formula	symmetry	case	functional	result	experimental value
Pd5PbBi	P4/mmm	-	DFT-r2SCAN	lattice constant a 4.054 Å; lattice constant c 7.913 Å; density 12.11 g/cm³; mean distance to the nearest neighbour 2.803 Å; mean distance from Bi to its 8 nearest neighbours 2.778 Å	-
Na4FeO3	Cc	-	DFT-PBEsol	lattice constant a 10.85 Å; lattice constant b 5.748 Å; lattice constant c 8.261 Å	a = 10.967, b = 5.82, c = 8.224 Å (diffraction, on the paper's own axes)
Hf2ZrGeO8	I-42m	-	DFT-r2SCAN	lattice constant a 4.983 Å; lattice constant c 10.45 Å	-
SmBi2O4Br	P4/mmm	-	DFT-PBEsol	lattice constant a 3.891 Å; lattice constant c 9.162 Å	a = 3.908, c = 9.194 Å (diffraction)
CrB-type ZrSi	-	substitutional Ni on the Si site, 1 in 12	DFT-r2SCAN	lattice constant a 3.786 Å; lattice constant b 9.950 Å; lattice constant c 3.744 Å; mean distance from the doped site to its 9 nearest neighbours 2.677 Å; change in volume per atom 0.078 %	-
HfTe	I41md	-	DFT-r2SCAN	lattice constant a 3.783 Å; lattice constant c 13.08 Å; density 10.86 g/cm³; mean distance to the nearest neighbour 2.887 Å; mean distance from Te to its 6 nearest neighbours 2.888 Å	-
KAuCdS2	P2/c	-	DFT-HSE06	lattice constant a 5.587 Å; lattice constant b 6.989 Å; lattice constant c 7.156 Å	-
Ca4La	R-3m	-	DFT-r2SCAN	lattice constant a 3.856 Å; lattice constant c 48.80 Å; density 2.372 g/cm³; mean distance to the nearest neighbour 3.856 Å; shortest distance between two atoms 3.856 Å	-
ordered Hf0.5Zr1.5Pd	P4mm	-	DFT-r2SCAN	lattice constant a 3.310 Å; lattice constant c 10.86 Å	-
Sr3Ta2TiO9	P-3m1	-	DFT-r2SCAN	lattice constant a 5.650 Å; lattice constant c 6.923 Å	-
D022 NbAl3	-	substitutional Pd on the Al site (site 1 of 2), 1 in 27	DFT-r2SCAN	lattice constant a 3.842 Å; lattice constant c 8.578 Å; mean distance from the doped site to its 12 nearest neighbours 2.817 Å; change in volume per atom 0.393 %	-
TiCo2Al	P4/mmm	Nb substituting for Ti, 1 in 8	DFT-r2SCAN	lattice constant a 4.115 Å; lattice constant c 2.927 Å; mean distance from the doped site to its 8 nearest neighbours 2.535 Å; change in volume per atom 0.998 %	-
Ag2CuSbS4	I-42m	substitutional P on the S site, 1 in 16	DFT-r2SCAN	lattice constant a 5.435 Å; lattice constant c 12.08 Å; mean distance from the doped site to its 4 nearest neighbours 2.375 Å; change in volume per atom -0.370 %	-
In4Ga3Sb7	R3	-	DFT-r2SCAN	lattice constant a 11.91 Å; lattice constant c 11.03 Å	-
Sn4S3SeTe4	P3m1	Al substituting for Sn (site 1 of 4), 1 in 12	r2SCAN+D3(BJ)	lattice constant a 3.865 Å; lattice constant c 25.53 Å; mean distance from the doped site to its 6 nearest neighbours 2.659 Å; change in volume per atom -1.264 %	-
Ga7P2As2Sb3	P1	substitutional Al on the Ga site (next to 4 Sb), 1 in 14	DFT-r2SCAN	lattice constant a 4.110 Å; lattice constant b 5.769 Å; lattice constant c 14.88 Å; mean distance from the doped site to its 4 nearest neighbours 2.612 Å; change in volume per atom 0.207 %	-
Ti2AlC MAX phase	P63/mmc	Se substituting for C, 1 in 8	DFT-r2SCAN	lattice constant a 3.102 Å; lattice constant c 13.76 Å; mean distance from the doped site to its 6 nearest neighbours 2.336 Å; change in volume per atom 3.428 %	-
Hf4TiCN4	I4/m	-	DFT-r2SCAN	lattice constant a 7.143 Å; lattice constant c 4.474 Å	-
Ag2MnSnS4	I-42m	Pb substituting for Ag, 1 in 8	DFT-r2SCAN	lattice constant a 5.651 Å; lattice constant c 12.15 Å; mean distance from the doped site to its 4 nearest neighbours 2.811 Å; change in volume per atom 2.826 %	-
Rb2GeClBr3	Immm	-	DFT-PBEsol	lattice constant a 5.163 Å; lattice constant b 5.380 Å; lattice constant c 17.08 Å	-
Y10Sn3As3	P-62m	-	DFT-r2SCAN	lattice constant a 8.733 Å; lattice constant c 6.385 Å	-
ordered InAs0.5Sb0.5	I-42d	substitutional S on the As site, 1 in 8	DFT-r2SCAN	lattice constant a 6.356 Å; lattice constant c 12.62 Å; mean distance from the doped site to its 4 nearest neighbours 2.683 Å; change in volume per atom 0.422 %	-
Sc3HfSn2C2	P3m1	-	DFT-r2SCAN	lattice constant a 3.363 Å; lattice constant c 14.68 Å; density 6.640 g/cm³; mean distance to the nearest neighbour 2.490 Å; shortest distance between two atoms 2.260 Å	-
BaZn3Ga4	P4/mmm	Pb substituting for Ga, 1 in 16	DFT-r2SCAN	lattice constant a 4.488 Å; lattice constant c 8.201 Å; mean distance from the doped site to its 5 nearest neighbours 2.806 Å; change in volume per atom 2.196 %	-
stannite-type Cu2ZnSnSe4	-	substitutional Al on the Cu site, 1 in 8	DFT-r2SCAN	lattice constant a 5.765 Å; lattice constant c 11.40 Å; mean distance from the doped site to its 4 nearest neighbours 2.425 Å; change in volume per atom 2.387 %	-
Mg2RhAl3	R-3m	-	DFT-r2SCAN	lattice constant a 5.275 Å; lattice constant c 12.44 Å	-
AgGa2Al5	C2/m	Cu substituting for Ag, 1 in 4	DFT-r2SCAN	lattice constant a 7.903 Å; lattice constant b 8.113 Å; lattice constant c 5.610 Å; mean distance from the doped site to its 12 nearest neighbours 2.779 Å; change in volume per atom -1.515 %	-
Ba2GeAs2	P21/c	-	DFT-r2SCAN	lattice constant a 8.799 Å; lattice constant b 9.761 Å; lattice constant c 7.710 Å; density 5.191 g/cm³; mean distance to the nearest neighbour 2.758 Å; β of the conventional cell 106.1 °	a = 8.757 Å (on the paper's own axes)
Fr2AgBiCl6	Fm-3m	substitutional Mg on the Bi site, 1 in 4	DFT-r2SCAN	lattice constant a 10.71 Å; change in volume per atom -3.947 %	-
Fe5GaP	P4/mmm	-	DFT-r2SCAN	lattice constant a 3.650 Å; lattice constant c 6.461 Å	-
HfPd2Cu	Pmmn	substitutional Zr on the Hf site, 1 in 8	DFT-r2SCAN	lattice constant a 4.571 Å; lattice constant b 5.556 Å; lattice constant c 4.828 Å; mean distance from the doped site to its 12 nearest neighbours 2.805 Å; change in volume per atom 0.202 %	-
Pd8Zn2Sb	C2/m	-	DFT-r2SCAN	lattice constant a 13.84 Å; lattice constant b 4.093 Å; lattice constant c 6.127 Å; density 11.01 g/cm³; mean distance to the nearest neighbour 2.596 Å; β of the conventional cell 106.5 °	-